[r2SCAN] W2NbGeSi5 (Cm): density of electronic states g(E) within roughly 0.2 eV on either side of the Fermi level = 0.249 states/eV per atom
[PBE] Y2C2IBr, sheet, -1.5% uniaxial strain in its plane, at right angles to a shortest lattice vector (remark: doubtful: the k-mesh, or the interpolation on it, may be too coarse): density of electronic states g(E) within roughly 0.2 eV on either side of the Fermi level = 0.299 states/eV per atom
[r2SCAN+rVV10] CSi3 (P3m1), +0.5% (0001) biaxial strain: density of electronic states g(E) within roughly 0.2 eV on either side of the Fermi level = 0.144 states/eV per atom
[LDA] MgBi2 (Cmcm) (remark: doubtful): density of electronic states g(E) within roughly 0.2 eV on either side of the Fermi level = 0.517 states/eV per atom
[PBEsol] vanadium disulfide (P-3m1), constrained to the SnS2 lattice: density of electronic states g(E) within roughly 0.2 eV on either side of the Fermi level = 1.144 states/eV per atom, mean Fermi velocity ⟨vF⟩ = 1.392 10⁵ m/s, electron spin polarization in an energy window around EF = 89.09 %, largest local spin magnetic moment μ_spin = 1.203 μ_B
[r2SCAN+rVV10] HfPt2Si (P2_1/m): density of electronic states g(E) within roughly 0.2 eV on either side of the Fermi level = 0.399 states/eV per atom
[LDA] Sn7Si (Cm) (remark: doubtful): density of electronic states g(E) within roughly 0.2 eV on either side of the Fermi level = 0.080 states/eV per atom
[PBE] V2CaAs2 (P-3m1): density of electronic states g(E) within roughly 0.2 eV on either side of the Fermi level = 0.480 states/eV per atom
[PBE] HgCu4Zr4Ge (Cmmm): density of electronic states g(E) within roughly 0.2 eV on either side of the Fermi level = 0.771 states/eV per atom
[TPSS] In3Ag3Sb2 (Pmm2): density of electronic states g(E) within roughly 0.2 eV on either side of the Fermi level = 0.400 states/eV per atom
[PBEsol] Ag2Cu3InSn2 (Pm), -1% uniaxial strain along [010]: density of electronic states g(E) within roughly 0.2 eV on either side of the Fermi level = 0.295 states/eV per atom
[r2SCAN] AlB2-type hafnium diboride: density of electronic states g(E) within roughly 0.2 eV on either side of the Fermi level = 0.096 states/eV per atom, Voigt–Reuss–Hill shear modulus = 255.6 GPa, E_Hill = 578.6 GPa, C11 = 627.6 GPa, C12 = 65.62 GPa, C13 = 127.8 GPa [experiment: shear modulus 223 GPa (ceramic), Young's modulus 497 GPa (polycrystal)]
[WC] PtMo (P-6m2), -1% (0001) biaxial strain: density of electronic states g(E) within roughly 0.2 eV on either side of the Fermi level = 0.751 states/eV per atom, mean Fermi velocity ⟨vF⟩ = 5.770 10⁵ m/s, strain energy per atom = 6.152 meV/atom, mean biaxial stress (tension positive) = -5.606 GPa
[LDA] AgPt (P6_3/mmc) (remark: doubtful): density of electronic states g(E) within roughly 0.2 eV on either side of the Fermi level = 0.388 states/eV per atom
[r2SCAN] Ge5C3 (P3m1), under 8 GPa: density of electronic states g(E) within roughly 0.2 eV on either side of the Fermi level = 0.296 states/eV per atom
[revPBE] Cu5Ni3 (P2/m), +1.5% biaxial (010) strain at constant perpendicular cell length (remark: doubtful): density of electronic states g(E) within roughly 0.2 eV on either side of the Fermi level = 0.945 states/eV per atom
[PBE] Ni2RuTa (P4/mmm): density of electronic states g(E) within roughly 0.2 eV on either side of the Fermi level = 0.879 states/eV per atom, mean Fermi velocity ⟨vF⟩ = 2.444 10⁵ m/s, Voigt–Reuss–Hill shear modulus = 111.4 GPa, E_Hill = 289.0 GPa, C11 = 342.2 GPa, C12 = 215.3 GPa
[PBE] Sn4S5Te2Se, atomically thin sheet, biaxial in-plane strain ε = +0.5%: density of electronic states g(E) within roughly 0.2 eV on either side of the Fermi level = 0.152 states/eV per atom, strain energy per atom = 0.259 meV/atom, avg. in-plane σ2D (tension > 0) = 0.350 N/m
[WC] Co3YB2 (P6/mmm): density of electronic states g(E) within roughly 0.2 eV on either side of the Fermi level = 0.550 states/eV per atom
[LDA] layered perovskite Sr2MoO4 (I4/mmm): density of electronic states g(E) within roughly 0.2 eV on either side of the Fermi level = 0.356 states/eV per atom
[PBE] Ag3Au5 (I4/mmm), +1% biaxial strain in the (110) plane (remark: doubtful: the k-mesh, or the interpolation on it, may be too coarse): density of electronic states g(E) within roughly 0.2 eV on either side of the Fermi level = 0.276 states/eV per atom
[revTPSS] ZrSeTe (P-6m2), on the lattice of MoSeTe: density of electronic states g(E) within roughly 0.2 eV on either side of the Fermi level = 0.744 states/eV per atom
[PBE] Rh3Hf (Pm-3m), under 8 GPa: density of electronic states g(E) within roughly 0.2 eV on either side of the Fermi level = 0.850 states/eV per atom, mean Fermi velocity ⟨vF⟩ = 4.411 10⁵ m/s
[LDA] AlB2-type tantalum diboride (P6/mmm): density of electronic states g(E) within roughly 0.2 eV on either side of the Fermi level = 0.324 states/eV per atom, mean Fermi velocity ⟨vF⟩ = 9.054 10⁵ m/s